DFT results

Compound	Space group	Case	Method	Result	observed
GaZnAu	F4̄3m, No. 216	-	PBEsol	lowest ω_opt(Γ) (< 0 if imaginary) 143.3 cm⁻¹	-
SnMn₂CdO₆	R3, No. 146	-	MACE-MPA-0 (machine-learned potential)	lowest ω_opt(Γ) (< 0 if imaginary) 77.67 cm⁻¹	-
Mg5S2Se2Te	R3m	-	PET-OMat-S+D3(BJ) (machine-learned potential)	lowest ω_opt(Γ) (< 0 if imaginary) 30.80 cm⁻¹	-
GeBiSb₃S₇	P3m1, No. 156	-	rVV10	lowest ω_opt(Γ) (< 0 if imaginary) -49.90 cm⁻¹	-
Ba2PbWO6	I4/m	-	SevenNet-0 (machine-learned potential)	lowest ω_opt(Γ) (< 0 if imaginary) -66.01 cm⁻¹	-
LuF₃	P3̄m1, No. 164	-	PBEsol	lowest ω_opt(Γ) (< 0 if imaginary) 144.1 cm⁻¹; mean high-frequency relative permittivity 2.413	LuF3 (Pnma): electronic permittivity = 2.529 (along a, 295 K, polarized infrared reflectance)
ZrCoP	F-43m	-	PET-OMat-S (machine-learned potential)	lowest ω_opt(Γ) (< 0 if imaginary) 259.4 cm⁻¹	-
ordered Mg₀.₅Zn₀.₅Se	P3m1, No. 156	-	MACE-MPA-0 (machine-learned potential)	lowest ω_opt(Γ) (< 0 if imaginary) 41.13 cm⁻¹	-
NbAs	I4₁md, No. 109	in the NbP lattice	PBEsol	lowest ω_opt(Γ) (< 0 if imaginary) 166.6 cm⁻¹	-
BiBaLi	P6̄2m, No. 189	+1% [0001] uniaxial strain	PBE	lowest ω_opt(Γ) (< 0 if imaginary) 41.40 cm⁻¹	-
ordered Ga₀.₅Al₀.₅P	P4̄m2, No. 115	biaxial ε_∥ = +1.5%, (001) plane	PBE	lowest ω_opt(Γ) (< 0 if imaginary) 94.27 cm⁻¹	-
Al₂NP	R3m, No. 160	biaxial ε_∥ = -2.4%, (0001) plane	vdW-DF-cx	lowest ω_opt(Γ) (< 0 if imaginary) 143.1 cm⁻¹	-